DFT results

crystal; symmetry; system; functional; remark; result; measured
NiCu₂; I4/mmm; on the lattice of NiAu2; BEEF-vdW; without LO-TO splitting; top zone-centre optical mode 126 cm^-1; -
BeO; P42/mnm; +1.5% uniaxial strain along [100]; DFT-PBEsol; -; "elastic strain energy 1.325 meV/atom; σ_uniaxial (tensile > 0) 4.006 GPa"; -
altaite (lead(II) telluride); -; -; rVV10+SOC; -; volume 36 Å^3/atom; volume 33.73 Å³/atom (diffraction)
delafossite PdCoO₂; -; -; DFT-HSE06; -; volume 10 Å^3/atom; -
LuInV2O8; I-4m2; -; AM05; -; volume 13 Å^3/atom; -
CdMn₂SnO₆; R3; on the lattice of ZnMn2SnO6; DFT-HSE06; -; maximum site-projected spin moment 4.266 μ_B; -
CsRbLi₂S₂; P4mm; -; DFT-PBEsol; -; formation energy from the elements -1.2 eV atom⁻¹; -
Sn5PbSi4Ge2; P1; -; DFT-PBEsol; -; "max. Γ phonon freq. (computed cell) 373.7 cm^-1; formation energy referenced to the Imm2 phases of Sn₃Si₂Ge and Pb₃Si₂Ge 7.116 meV/atom"; -
MgZnI₂; P6₃/mmc; -; DFT-PBEsol; without LO-TO splitting; top zone-centre optical mode 296 cm^-1; -
Mg₄LaGa₃; P4/mmm; -; r2SCAN+SOC; -; formation energy from the elements -0.4 eV atom⁻¹; -
CsCl-type nickel monoaluminide; -; -; DFT (LDA); -; volume 11 Å^3/atom; volume 11.96 Å³/atom (diffraction)
Al₅P₄As; I4̄m2; at 3 GPa; DFT-PBEsol; without LO-TO splitting; top zone-centre optical mode 482 cm^-1; -
In₂AlP₃; Cm; -; DFT-PBEsol; -; "mass density 4.798 g/cm3; avg. NN distance r_NN 2.432 angstrom; unit cell dimension a 5.351 angstrom; unit-cell parameter b 5.177 angstrom; cell parameter along the c axis 8.890 angstrom; lattice angle β of the conventional cell 100.8 degrees"; -
CsRbSn₂O₃; R3̄m; -0.8% biaxial strain in the (10-10) plane; DFT-HSE06; -; calculated E_gap 1.8 eV; -
Cu₃O; P6₃22; on the lattice of Cu3N; DFT-HSE06; -; calculated E_gap 0.0 eV; -
TaW2Mo3; P4/mmm; -; DFT-r2SCAN; -; volume 16 Å^3/atom; -